| Formula | Space group | System | Functional | Remark | Result | measured |
|---|---|---|---|---|---|---|
| rocksalt InP | Fm-3m | - | GGA-PBE | - | bulk elastic modulus 75 GPa | bulk modulus = 130 GPa (NaCl, high-pressure phase, extrapolated to zero pressure, ADXD) |
| MoTe2 | - | sheet, both in-plane lattice constants changed by +1.5% | GGA-PBE | - | vacuum work function 4.6 eV | - |
| rhombohedral BiSbSe2Te | R3m | +1.2% (0001) biaxial strain | PET-OMAD-S+D3(BJ) (machine-learned potential) | - | min. optical phonon freq. at Γ (imag. as negative) 53.94 cm-1 | - |
| NaCl-type ILi | - | - | SCAN | - | cell volume per atom 27 Å³ per atom | volume = 27.00 Å³/atom (diffraction) |
| tetragonal CdMnSeTe | I-4m2 | - | MACE-MPA-0 (machine-learned potential) | not the ground state | cell volume per atom 31 Å³ per atom | - |
| rhombohedral Al2GaIn2P5 | R3m | - | GFN1-xTB (tight binding) | - | min. optical phonon freq. at Γ (imag. as negative) 35.28 cm-1 | - |
| orthorhombic AlLaO3 | Imma | under 9 GPa | DFT-LDA | - | cell volume per atom 10 Å³ per atom | AlLaO3 (Pm-3m) at ambient pressure: volume = 11.11 Å³/atom (diffraction) |
| Al4Sb3P | Amm2 | Ima2 order | HSE06@PBE | - | calculated bandgap 1.0 eV | - |
| rhombohedral BaO3Ti | - | +1% [0001] uniaxial strain | GGA-PBEsol | - | calculated direct band gap 3.135 eV | unstrained BaO3Ti (P4mm): smallest direct gap = 3.05 eV (298 K, optical absorption) |
| tetragonal Cd2SSe | P4/mmm | - | PET-OMAD-S (machine-learned potential) | - | cell volume per atom 21 Å³ per atom | - |
| tetragonal Al6TaW | P4/mmm | - | GGA-PBE | - | average DOS within approximately ±0.2 eV of the Fermi level 0.430 states/eV per atom | - |
| tetragonal B4CoIr10Mg4Ni | P4/m | -1.2% (001) biaxial strain | GGA-PBEsol | - | net magnetization 0.1 Bohr magnetons per atom | - |
| rhombohedral GaPbTe | R-3m | -1% (0001) biaxial strain | rev-vdW-DF2 | - | unit-cell parameter a 3.922 Å; unit-cell parameter c 42.95 Å; density 7.044 g/cm³; average nearest-neighbor distance 2.731 Å; shortest Ga–neighbor distance in the first coordination shell 2.661 Å; d_max from Ga to its first coordination shell 2.870 Å | - |
| trigonal CdPbS2 | P3m1 | under 1.5 GPa | GGA-PBE | - | calculated bandgap 1.2 eV | - |
| tetragonal SeSiZr | P4/nmm | using the ZrSiTe cell parameters | MACE-MPA-0+D3(BJ) (machine-learned potential) | - | stiffness matrix element C44 65.07 GPa; Poisson's ratio (Hill) 0.144 | - |
| orthorhombic AlGa2N3 | Immm | -3% [100] uniaxial strain | GW (G0W0@PBE) | - | calculated bandgap 2.3 eV | AlGa2N3 (alloy, P63mc): band gap = 4.09 eV (film, photoluminescence peak) |
| orthorhombic MgS3Zn2 | Pmn2_1 | - | GGA-PBEsol | - | reciprocal of the direction-averaged inverse hole effective mass 0.484 mₑ | - |
| rhombohedral MgMn4S6 | R-3 | -2.4% (0001) biaxial strain | WC | - | net magnetization 0.0 Bohr magnetons per atom | - |
| HfS3SeV | - | sheet | rev-vdW-DF2 | doubtful | vacuum work function 5.6 eV | - |
| TbLa2Mn9Pb6 | P6/mmm | - | GGA-PBE | - | unit-cell parameter a 10.10 Å; unit-cell parameter c 4.548 Å | - |
| cubic BiSi3 | Im-3m | +2% biaxial strain in (001), no Poisson relaxation | r²SCAN | - | average DOS within approximately ±0.2 eV of the Fermi level 0.540 states/eV per atom; energy difference ΔE with respect to the unstrained lattice 9.957 meV atom⁻¹; mean in-plane stress σ∥ (positive = tensile) 3.724 GPa | - |
| PbSiAs2 | R3m | -0.75% biaxial strain in the (0001) plane | PBE+D3(BJ) | - | energy difference ΔE with respect to the unstrained lattice 0.338 meV atom⁻¹; mean in-plane stress σ∥ (positive = tensile) -0.025 GPa | - |
| ferroelectric LiNbO3 | R3c | +1.2% biaxial strain in the (11-20) plane | HSE06@PBE | - | calculated bandgap 5.4 eV | LiNbO3 (R3c): optical gap = 3.9 eV (single crystal, 298 K, approximate, absorption edge near 320 nm, undoped, unreduced) |
| Ni3NCl3 | Pm-3m | - | GGA-PBEsol | - | density 5.396 g/cm³; average nearest-neighbor distance 2.251 Å; unit-cell parameter a 4.502 Å; avg. NN distance at the Ni site (6 neighbors) 2.251 Å | - |
| tetragonal O7Ru2Sr3 | - | - | GGA-PBE | - | average DOS within approximately ±0.4 eV of the Fermi level 0.387 states/eV per atom; spin polarisation near the Fermi level -28.71 % | - |
| monoclinic Ge2Hf3Si2Zr | Pm | - | SevenNet-l3i5 (machine-learned potential) | - | bulk elastic modulus 123 GPa | - |
| orthorhombic BaO6PbTi2 | Amm2 | -1.6% [001] uniaxial strain | GGA-PBEsol | - | electron effective mass m* 0.71 mₑ | - |
| trigonal CGeSiSn | P3m1 | - | GGA-PBEsol | - | cell volume per atom 18 Å³ per atom | - |
| tetragonal AlCdGaS4 | I-4 | -1% (110) biaxial strain | MACE-MPA-0 (machine-learned potential) | - | energy difference ΔE with respect to the unstrained lattice 1.204 meV atom⁻¹; mean in-plane stress σ∥ (positive = tensile) -0.834 GPa | - |
| tetragonal IrRh | P4/mmm | -0.75% (001) biaxial strain | GGA-PBE | without LO-TO splitting | maximum zone-center phonon frequency (no LO-TO splitting) 208 cm-1 | - |
| Mg2PI | R3m | - | r2SCAN+D3(BJ) | doubtful | reciprocal of the direction-averaged inverse hole effective mass 0.505 mₑ | - |
| Nb3S4Se2 | - | sheet | GGA-PBEsol | - | average DOS within approximately ±0.2 eV of the Fermi level 0.764 states/eV per atom | - |